Compound & Symmetry & Case & expt. & Functional & Remark & Result \\
\hline
TlRuCrO$_{6}$ & P-31m & - & - & DFT-PBEsol & doubtful & heat of formation -1.24 eV/atom \\
RuPt2Ni2Ga5 & P4mm & at 2 GPa & - & DFT-r2SCAN & - & average volume per atom 13.3 Å^3/atom \\
Ge$_{2}$TiSiO$_{8}$ & Pmmm & - & - & vdW-DF3-opt2 & - & harmonic mean of the directional hole effective masses 1.566 mₑ \\
rhombohedral lanthanum chromium oxide & - & (10-10)-plane biaxial strain: -3% & - & mBJ & doubtful & harmonic mean of the directional hole effective masses 4.667 mₑ \\
ordered ZnS$_{0.5}$Se$_{0.5}$ & R3m & under 4.5 GPa pressure & - & DFT-PBEsol & - & average electron effective mass 0.15 mₑ \\
manganese monosulfide & P4$_{2}$/mnm & under 10 GPa pressure & - & DFT (LDA) & - & net spin moment 0.00 μ_B/atom \\
O1-nickel(IV) oxide & P-3m1 & +3% strain along the [0001] axis, no transverse cell relaxation & - & HSE06+D3 & - & computed E$_{g}$ 2.76 eV \\
B3N2As & R32 & -1.5% biaxial strain in the (0001) plane & - & rVV10 & - & average volume per atom 13.1 Å^3/atom \\
BeMg4S5 & R3m & - & - & DFT-r2SCAN & - & mass per unit volume 2.114 g/cm3; mean NN distance 2.340 Å; a 3.882 Å; cell length c 48.11 Å; average of the 4 shortest interatomic distances from the Mg site 2.420 Å \\
K$_{2}$Pt$_{4}$SeS$_{5}$ & Cm & - & - & DFT-HSE06 & - & mass per unit volume 6.372 g/cm3; mean NN distance 2.508 Å; a 12.41 Å; unit-cell parameter b 7.080 Å; cell length c 7.825 Å; angle β between the conventional lattice vectors a and c 123.7 degrees \\
Mg3Y4Ag & P4/mmm & - & - & DFT-r2SCAN & - & electronic density of states near the Fermi level (within about 0.2 eV) 0.931 states/eV per atom \\
anatase-type zirconium oxide & I4$_{1}$/amd & - & ZrO2 (P21/c): volume = 11.88 Å³/atom (diffraction) & DFT-r2SCAN & - & average volume per atom 14.4 Å^3/atom \\
AlB2-type CrB2 & P6/mmm & -1.5% biaxial strain in the (0001) plane & - & vdW-DF-cx & - & net spin moment 0.26 μ_B/atom \\
Nb$_{2}$Mo$_{5}$ & I4/mmm & -0.8% uniaxial deformation along [110] & - & DFT-r2SCAN & - & a 3.180 Å; cell length c 22.43 Å; mass per unit volume 9.746 g/cm3; mean NN distance 2.731 Å; smallest first-neighbour distance of niobium 2.762 Å; longest center-to-vertex distance in the Nb coordination polyhedron 2.806 Å \\
LaAsO$_{3}$ & R3m & constrained to the LuAsO$_{3}$ lattice & - & PBEsol0+SOC & - & computed E$_{g}$ 5.54 eV \\
NbWSe4 & Pm & - & - & HSE06+D3(BJ) & - & heat of formation -0.79 eV/atom \\
MnNiGa$_{2}$ & P4/mmm & constrained to the MnPdGa$_{2}$ lattice & - & WC & - & orbital part of the moment on the most strongly magnetic element 0.029 μ_B \\
SrAuGa$_{6}$ & P4/mmm & - & - & WC & - & computed E$_{g}$ 0.00 eV \\
Ca$_{2}$FeO$_{3}$Cl & P4/nmm & (001)-plane biaxial strain: -2% & - & DFT-PBEsol & - & net spin moment 0.53 μ_B/atom \\
TlPbI3 & Cmcm & +3.6% biaxial strain in the (001) plane & unstrained TlPbI3 (Cmcm): volume = 40.81 Å³/atom (diffraction) & DFT-r2SCAN & - & average volume per atom 44.2 Å^3/atom \\
GaBN$_{2}$ & P3m1 & (0001)-plane biaxial strain: +2% & - & DFT (LDA) & - & harmonic mean of the directional hole effective masses 0.713 mₑ; strain energy E$_{s}$ 11.36 meV atom⁻¹; mean in-plane stress (negative in compression) 10.41 GPa \\
Au$_{2}$HgSiSSe$_{3}$ & Cm & - & - & r2SCANh & - & optical absorption threshold at 10 per micron 2.657 eV; reflectance R at λ = 589 nm 26.95 %; RI at 589 nm 3.154; absorption index k at 589 nm 0.122; RI at 193 nm 1.962; absorption index k at 193 nm 1.710 \\
FeCoNi$_{3}$ & Cmcm & - & - & DFT-PBEsol & - & a 3.519 Å; unit-cell parameter b 17.29 Å; cell length c 3.468 Å; mass per unit volume 9.156 g/cm3; mean NN distance 2.442 Å \\
MgInVCl$_{6}$ & P312 & - & - & PBEsol+DMFT & - & maximum long-time d-shell magnetic moment in the paramagnetic phase 2.863 μ_B; largest equal-time local magnetic moment of any d shell 3.015 μ_B \\